First-principles data

ordered Hg₀.₂Cd₀.₈Te (R3m)
functional: r2SCAN+rVV10
lattice thermal conductivity in its best direction at 300 K by the Boltzmann equation in r2SCAN: 1.53 W/(m K)

Gd₃Ni₆Si₂ (Im3̄m)
functional: r2SCAN, with independent particles
film's extinction coefficient k at 365 nm: 2.50
film's refractive index n at 365 nm: 2.32

MgZn₂P₂ (P3̄m1)
functional: r²SCAN
formation energy: -0.49 eV per atom

Hf₂MoCr₃ (R3̄m)
functional: optB88-vdW
density: 10.85 g/cm³
energy above competing phases: 16 meV/atom
states at Fermi level: 0.60 per eV per atom

Zn₃TeS₂ (Fdd2)
functional: strained cells' stresses (r2SCAN+rVV10)
longitudinal modulus, as AMSET was given it: 111 GPa

PtTeO₄ (P4₂/m)
functional: r²SCAN
volume: 16.0 Å³ per atom

ScGeO (P4/nmm)
functional: r²SCAN
bulk modulus: 108 GPa

NaLa₅Te₈ (I4̄)
functional: HSE06
calculated band gap: 1.75 eV

CaSnAs (P4/nmm)
functional: derived from Eliashberg theory (on r2SCAN's linear response, with PBEsol's spin-orbit correction)
depairing current density without defects: 1.82 MA/cm²

Co₂Ni₃ (I4/mmm)
functional: PBEsol
magnetic moment: 1.05 μB per atom

ilmenite-type NiTiO₃
functional: Boltzmann equation in r2SCAN+U
share of the lattice thermal conductivity that is tunnelling between modes at 300 K by the Boltzmann equation in r2SCAN+U: 4.00 %
mean width of the phonons, as a share of their frequency, at 300 K by the Boltzmann equation in r2SCAN+U: 2.00 %

Cu₂MgSnTe₄ (I4̄2m)
functional: the study of doping limits (r2SCAN+rVV10, against HSE06's band edges)
p-type doping limit above the valence-band top: -0.02 eV
n-type doping limit below the conduction-band bottom: 0.50 eV

Mn3CoSi (P213), (201) surface
functional: r²SCAN
work function: 4.38 eV

ZrGeTe₄ (Cmc2₁)
functional: optB86b-vdW
volume: 29.5 Å³ per atom
measured: volume 29.04 Å³/atom (150 K, diffraction)

ErZnAsO (P4/nmm)
functional: HSE06
remark: 4f levels left out
calculated least direct gap: 1.78 eV

CuGaAl₄Se₈ (P4̄2m)
functional: HSE06
remark: with a line 84% as strong at 276 cm⁻¹
frequency of the strongest infrared line in HSE06: 363 cm⁻¹

Cu₃Zn(P₂O₇)₂ (P1)
functional: r2SCAN+U
remark: the magnetic order is undecided
largest atomic moment: 0.76 μB
magnetisation: 0.05 T
lead of parallel spins over the best other order: -8 meV per magnetic atom

LiInTeS (I212121)
functional: r2SCAN+rVV10
lattice thermal conductivity along a at 300 K by the Boltzmann equation in r2SCAN: 4.08 W/(m K)
lattice thermal conductivity along b at 300 K by the Boltzmann equation in r2SCAN: 4.45 W/(m K)
lattice thermal conductivity along c at 300 K by the Boltzmann equation in r2SCAN: 5.18 W/(m K)
free path beyond which half of the heat is carried at 300 K by the Boltzmann equation in r2SCAN: 74.5 nm
mean lattice thermal conductivity with one isotope of each element at 300 K by the Boltzmann equation in r2SCAN: 4.66 W/(m K)
share of the heat-carrying phonons' scattering that is by four-phonon collisions at 300 K by the Boltzmann equation in r2SCAN: 13.5 %

CaTm₂O₄ (Pnma)
functional: HSE06
volume: 13.3 Å³ per atom

Th3Ru2Al4 (P-6)
functional: r²SCAN
density: 8.80 g/cm³
energy above competing phases: 24 meV/atom
cohesive energy: 5.57 eV/atom
states at Fermi level: 0.74 per eV per atom

chalcopyrite ZnSiAs₂
functional: G0W0@r2SCAN
electrons' onset of fast impact ionisation by G0W0: 4.93 eV
calculated band gap by G0W0, as the ionisation rates use it: 1.94 eV
holes' onset of fast impact ionisation by G0W0: 4.6 eV
lifetime of electrons 15 eV above the conduction bottom by G0W0: 0.51 fs
measured: band gap 1.7 eV (chalcopyrite, 298 K)

Al₂CS (I4̄2d), temperature: 300, grain: 20, mass of: Al, mass: 69.7
functional: Boltzmann equation in r2SCAN, with Al's mass set to 69.7
mean lattice thermal conductivity at 300 K by the Boltzmann equation in r2SCAN, with one element's mass changed: 34.29 W/(m K)
lattice thermal conductivity in its best direction at 300 K by the Boltzmann equation in r2SCAN, with one element's mass changed: 39.53 W/(m K)
lattice thermal conductivity in its worst direction at 300 K by the Boltzmann equation in r2SCAN, with one element's mass changed: 31.67 W/(m K)
ratio of the best direction's lattice thermal conductivity to the worst's at 300 K by the Boltzmann equation in r2SCAN, with one element's mass changed: 1.25
mean lattice thermal conductivity with one isotope of each element at 300 K by the Boltzmann equation in r2SCAN, with one element's mass changed: 34.55 W/(m K)
mean width of the phonons, as a share of their frequency, at 300 K by the Boltzmann equation in r2SCAN, with one element's mass changed: 0.39 %

cubic Na₃SbSe₄
functional: HSE06
calculated band gap: 1.93 eV

ScTiN₂ (R3̄m)
functional: r²SCAN
magnetic moment: 0.00 μB per atom